{"compound": "PtS2Se2Sn", "system": "atomically thin sheet, +0.5% uniaxial strain in its plane, at right angles to a shortest lattice vector", "method": "GLLB-SC", "calculated band gap [eV]": 1.56}
{"compound": "hexagonal chromium disilicide", "system": "+3% uniaxial strain along [0001]", "lab value": "unstrained CrSi2 (C40, P6222): band gap 0.35 eV (single crystal)", "method": "vdW-DF-cx", "calculated band gap [eV]": 0.39}
{"compound": "Ag3Cu3In2", "space_group": "Pmm2", "method": "DFT-LDA", "density [g/cm³]": 10.16, "mean distance to the nearest neighbour [Å]": 2.686, "lattice constant a [Å]": 4.461, "lattice constant b [Å]": 5.631, "lattice constant c [Å]": 4.839, "mean distance from the In site to its 12 nearest neighbours [Å]": 2.792}
{"compound": "B5CGd", "space_group": "P4mm", "method": "MACE-MPA-0 (machine-learned potential)", "remark": "without LO-TO splitting", "highest zone-center phonon frequency [cm⁻¹]": 1347}
{"compound": "Ba2O6PbSn", "space_group": "Fm-3m", "system": "+1% biaxial strain in the (001) plane", "method": "PET-MAD-S 1.6+D3(BJ) (machine-learned potential)", "energy relative to the unstrained cell [meV/atom]": 2.701, "mean in-plane stress, positive in tension [GPa]": 2.853}
{"compound": "L12 MnPt3", "lab value": "a = 3.9 Å (cP4)", "method": "GGA-PBEsol", "density [g/cm³]": 18.30, "mean distance to the nearest neighbour [Å]": 2.739, "lattice constant a [Å]": 3.873, "mean distance from the Pt site to its 12 nearest neighbours [Å]": 2.739}
{"compound": "BaCd4La", "space_group": "F-43m", "method": "r²SCAN", "calculated band gap [eV]": 0.00}
{"compound": "GeSc4Te7", "space_group": "P-3m1", "method": "GGA-PBE", "hole mass (harmonic mean over directions) [m_e]": 0.387}
{"compound": "zinc-blende boron antimonide", "method": "r²SCAN+D4", "mean electron effective mass [electron masses]": 0.33}
{"compound": "AlMn2Nb", "space_group": "Fm-3m", "system": "+1% biaxial strain in the (001) plane", "method": "SevenNet-0 (machine-learned potential)", "energy relative to the unstrained cell [meV/atom]": 2.662, "mean in-plane stress, positive in tension [GPa]": 2.861}
{"compound": "Cu2Ir2MoW3", "space_group": "Pm", "system": "+1.5% biaxial strain in the (010) plane", "method": "GGA-PBEsol", "density of states within about 0.2 eV of the Fermi level [states/eV per atom]": 0.732, "energy relative to the unstrained cell [meV/atom]": 10.46, "mean in-plane stress, positive in tension [GPa]": 7.762}
{"compound": "Fe", "space_group": "I4/mmm", "lab value": "Fe (γ, Fm-3m): ordered moment 0.7 μB (for Fe, neutron diffraction)", "method": "DFT-LDA", "density of states within about 0.4 eV of the Fermi level [states/eV per atom]": 1.407, "largest spin moment on one atom [μB]": 1.388}
{"compound": "CdSSeZn", "space_group": "P3m1", "system": "+1.5% biaxial strain in the (0001) plane, other dimensions held", "method": "PBEsol+D3(BJ)", "mean electron effective mass [electron masses]": 0.09}
{"compound": "LiO2Rb3", "space_group": "Pn-3m", "method": "r²SCAN", "volume [Å³ per atom]": 22.8}
{"compound": "MoTe4W", "space_group": "P-6m2", "system": "-2.4% biaxial strain in the (0001) plane", "method": "rev-vdW-DF2", "remark": "doubtful", "energy relative to the unstrained cell [meV/atom]": 14.84}
{"compound": "SrSnNbTiO6", "space_group": "F-43m", "system": "at 2.5 GPa", "method": "GGA-PBE", "volume [Å³ per atom]": 12.7}
{"compound": "NaCl-type lanthanum bismuthide", "method": "GGA-PBE", "density of states within about 0.2 eV of the Fermi level [states/eV per atom]": 0.139, "shear modulus (Hill average) [GPa]": 26.31, "Young's modulus (Hill average) [GPa]": 66.69, "elastic constant C11 [GPa]": 116.5, "elastic constant C12 [GPa]": 13.41, "elastic constant C44 [GPa]": 16.18}
{"compound": "2H-CuO2Y", "method": "r²SCAN", "remark": "without LO-TO splitting", "highest zone-center phonon frequency [cm⁻¹]": 733}
{"compound": "Cd2Hg3S3Se2", "space_group": "R3m", "method": "Stillinger-Weber (force field)", "volume [Å³ per atom]": 26.2}
{"compound": "ZrSSe", "system": "sheet, +3% biaxial strain in its plane", "method": "GGA-PBEsol", "mean electron effective mass [electron masses]": 0.51}
{"compound": "Cs2TiWI6", "space_group": "P-3m1", "method": "PET-MAD-S 1.6 (machine-learned potential)", "lowest optical phonon at the zone centre (negative if imaginary) [cm⁻¹]": -199.0}
{"compound": "double perovskite Ba2FeO6W", "space_group": "Fm-3m", "system": "+1% biaxial strain in the (001) plane", "lab value": "unstrained Ba2FeO6W (I4/m): ordered moment 3.49 μB (for Fe, 10 K, neutron powder diffraction)", "method": "GGA-PBE", "density of states within about 0.2 eV of the Fermi level [states/eV per atom]": 0.236, "spin polarisation near the Fermi level [%]": -100, "largest spin moment on one atom [μB]": 3.706}
{"compound": "ScIn3O6", "space_group": "R3", "method": "GGA-PBEsol", "remark": "doubtful: it includes the strain energy of another functional's geometry", "formation energy [eV per atom]": -2.15}
{"compound": "GST124 (GeSb2Te4)", "system": "atomically thin sheet", "method": "GGA-PBE", "hole mass (harmonic mean over directions) [m_e]": 0.223}
{"compound": "InAlP2", "space_group": "R3m", "system": "-1.2% uniaxial strain along [11-20]", "method": "r²SCAN", "mean transverse strain [%]": 0.310}
{"compound": "TiRuIr2O8", "space_group": "Cmm2", "system": "-0.8% uniaxial strain along [010]", "method": "GGA-PBE", "volume [Å³ per atom]": 10.8}
{"compound": "As4InSc2Y", "space_group": "I4/mmm", "method": "GGA-PBEsol", "volume [Å³ per atom]": 21.8}
{"compound": "LaLuTe6", "space_group": "Amm2", "system": "-1.2% uniaxial strain along [100]", "method": "PBE+D3(BJ)", "calculated band gap [eV]": 0.00}
{"compound": "TiPSe3", "system": "sheet", "method": "DFT-LDA", "remark": "doubtful", "net magnetic moment [μB per atom]": 0.16}
{"compound": "tin(IV) bromide (SnBr4)", "space_group": "P21/c", "system": "at 4 GPa", "lab value": "SnBr4 (P21/c): a = 10.59, b = 7.1, c = 10.66 Å (diffraction, on the paper's own axes); SnBr4 (P21/c) at ambient pressure: density 3.7 g/cm³ (298 K)", "method": "r²SCAN+D3(BJ)", "lattice constant a [Å]": 9.513, "lattice constant b [Å]": 6.429, "lattice constant c [Å]": 9.607, "density [g/cm³]": 5.053, "mean distance to the nearest neighbour [Å]": 2.437, "shortest distance from Br to its first shell of neighbours [Å]": 2.433}
{"compound": "lanthanum disilicate (La2Si2O7)", "space_group": "Fd-3m", "system": "-1.6% uniaxial strain along [001]", "lab value": "unstrained La2Si2O7 (P-1): volume 13.17 Å³/atom (diffraction)", "method": "MACE-MPA-0+D3(BJ) (machine-learned potential)", "volume [Å³ per atom]": 11.2}
{"compound": "8H-silicon carbide", "system": "-4.5% uniaxial strain along [0001]", "lab value": "unstrained SiC (8-layer polytype, P63mc): volume 10.34 Å³/atom (diffraction)", "method": "GGA-PBEsol", "volume [Å³ per atom]": 10.0}